Calculated properties

[DFT-PBEsol] Zr2Mn3Ge4 (space group Fmmm, no. 69): average volume per atom = 15.0 Å^3/atom
[DFT-PBEsol] lutetium monosilicide (space group P21/m, no. 11): average volume per atom = 19.4 Å^3/atom
[DFT-PBEsol] BaMgZn2Ga2 (space group P-3m1): average volume per atom = 21.5 Å^3/atom
[DFT (LDA)] B1 neptunium monotelluride: average volume per atom = 27.6 Å^3/atom
[r2SCAN+SOC] Hf4Bi7Sb (space group I-42m, no. 121): average volume per atom = 26.6 Å^3/atom
[PET-OMat-S (machine-learned potential)] Zr2Co2Al (space group C2/m, no. 12): average volume per atom = 16.1 Å^3/atom
[DFT-r2SCAN] PbSnSTe (space group P21/m, no. 11): average volume per atom = 29.8 Å^3/atom
[DFT-r2SCAN] RuPb8 (space group P-62m, no. 189): average volume per atom = 28.6 Å^3/atom
[PET-MAD-S 1.6 (machine-learned potential)] ordered AgTe0.25Se0.25S1.5 (space group P1, no. 1): average volume per atom = 23.4 Å^3/atom
[MACE-MPA-0 (machine-learned potential)] Ba5Ta4O15 (space group P-3m1, no. 164): average volume per atom = 15.0 Å^3/atom [observed: volume = 14.29 Å³/atom (298 K, diffraction)]
[MACE-MPA-0 (machine-learned potential)] Ge2SnSiO8 (space group Imm2): average volume per atom = 10.0 Å^3/atom
[DFT-r2SCAN] TiIrGe (space group P-6m2, no. 187): average volume per atom = 15.0 Å^3/atom
[rev-vdW-DF2] La4SnPb3O4 (space group I4mm): average volume per atom = 23.8 Å^3/atom
[BEEF-vdW] C11b HfPd2: average volume per atom = 17.4 Å^3/atom
[r2SCAN+SOC] Fr3Cu2AgSb2 (space group C2/m): average volume per atom = 37.5 Å^3/atom
[DFT-HSE06] Ca4Mg2As2BiSb (space group Cm, no. 8): average volume per atom = 28.5 Å^3/atom
[MACE-MPA-0 (machine-learned potential)] SrCuO4 (space group P-1, no. 2) (remark: doubtful: it relaxed to a cell whose proportions differ from the given one's by over 8%): average volume per atom = 14.1 Å^3/atom
[SevenNet-0 (machine-learned potential)] Y5Rh2O12 (space group C2/m, no. 12): average volume per atom = 13.4 Å^3/atom
[SevenNet-l3i5+D3(BJ) (machine-learned potential)] CsLiTeBr2Cl4 (space group C2, no. 5): average volume per atom = 33.8 Å^3/atom
[DFT-r2SCAN] Y3RhGa3Sn2 (space group P-62m): average volume per atom = 21.8 Å^3/atom
[DFT-PBEsol] ScAgZn4 (space group P63mc): average volume per atom = 15.4 Å^3/atom
[PET-MAD-S 1.6 (machine-learned potential)] Mg3Y2 (space group P4/mmm, no. 123): average volume per atom = 26.9 Å^3/atom
[DFT-HSE06] ordered Zr0.5Ti0.5Pd3 (space group P63/mmc, no. 194): average volume per atom = 15.3 Å^3/atom
[DFT-PBEsol] Cu4ZrSnS6 (space group Cm, no. 8) (remark: doubtful: it relaxed to a cell whose proportions differ from the given one's by over 8%): average volume per atom = 19.5 Å^3/atom
[SevenNet-l3i5 (machine-learned potential)] Ta10CoIr (space group C2/m, no. 12): average volume per atom = 17.4 Å^3/atom
[DFT-PBEsol] K2RbAuBr2 (space group Imm2, no. 44): average volume per atom = 37.2 Å^3/atom
[DFT-HSE06] BaAu2SiSe4 (space group I222, no. 23): average volume per atom = 28.1 Å^3/atom
[DFT-r2SCAN] HfCo2B2 (space group I4/mmm, no. 139): average volume per atom = 10.0 Å^3/atom
[DFT-PBEsol] Ca3LaNi8 (space group R3m, no. 160): average volume per atom = 15.0 Å^3/atom
[DFT-r2SCAN] Ag2Cu7 (space group R-3, no. 148): average volume per atom = 12.9 Å^3/atom
[CHGNet 0.3.0 (machine-learned potential)] LaIrCoO6 (space group P312): average volume per atom = 13.0 Å^3/atom
[DFT-PBEsol] PdCu3 (space group I4/mmm, no. 139): average volume per atom = 12.2 Å^3/atom [observed: PdCu3 (P4/mmm): volume = 12.50 Å³/atom (diffraction)]